First-principles data

Calculations on IrSi4O10 in #130 (on the lattice of CoSi4O10) with HSE06+D3 (remark: doubtful: two programs disagree under rVV10) yield a largest spin moment on one atom of 1.935 μB.
In the lab, unstrained TeO2 (Pbca) shows an optical gap of 3.7 eV (optical absorption). Calculations on tellurite (TeO2) (-3% biaxial strain in the (001) plane) with RS-DDH yield a theoretical band gap of 3.75 eV.
With HSE06+D3, we obtain for C18H8N4O2 in #12 (at 1 GPa) a theoretical band gap of 2.76 eV.
Calculations on WIn6O12 in #148 (+1.2% uniaxial strain along [0001]) with DFT (r2SCAN) yield an energy relative to the unstrained cell of 1.002 meV/atom and a uniaxial stress, positive in tension of 2.367 GPa.
Calculations on Zn4Mg2S5Te in #143 with hybrid DFT (HSE06) yield a theoretical band gap of 3.38 eV.
With DFT (r2SCAN), we obtain for Pd9Fe7 in #139 (remark: not the ground state) a volume of 14.1 Å³/atom.
Calculations on Ga2PdSc2 in #127 with DFT (r2SCAN) yield a bulk modulus of 103 GPa.
With PET-OMAD-S (machine-learned potential), we obtain for double perovskite TaAlSr2O6 (+0.5% biaxial strain in the (110) plane) an energy relative to the unstrained cell of 0.653 meV/atom and a mean in-plane stress, positive in tension of 1.769 GPa.
Calculations on Hg2Zn3MgS2Se4 in #8 with TM (remark: doubtful: it includes the strain energy of another functional's geometry) yield a formation energy of -0.58 eV/atom.
With PBEsol+DMFT, we obtain for Ni4Co3Hf2 in #12 a largest lasting moment of a d shell in the paramagnet of 0.495 μB, a largest instantaneous moment of a d shell of 1.505 μB and a mass enhancement of the quasiparticles of 1.736.
With hybrid DFT (HSE06), we obtain for LuCaLiF6 in #143 (+0.8% uniaxial strain along [1-100]) a theoretical smallest direct gap of 10.24 eV.
Calculations on NpPd5Al2 in I4/mmm with SevenNet-0 (machine-learned potential) (remark: not the ground state) yield a volume of 16.3 Å³/atom.
With DFT (PBEsol), we obtain for ZnIr3Mn2 in #123 (remark: not the ground state) a density of states within about 0.2 eV of the Fermi level of 0.882 states/eV per atom, a spin polarisation near the Fermi level of 8.68 % and a largest spin moment on one atom of 0.748 μB.
With DFT (LDA), we obtain for MoCu2O4 in #227 an electron effective mass of 1.78 m_e.
With DFT (r2SCAN), we obtain for Ga5CoLu in #123 (+1.6% uniaxial strain along [110]) a density of states within about 0.2 eV of the Fermi level of 0.260 states/eV per atom, an energy relative to the unstrained cell of 1.796 meV/atom and a uniaxial stress, positive in tension of 2.147 GPa.
With DFT (PBEsol), we obtain for Au4Cu5Ta in #12 a formation energy of -0.02 eV/atom.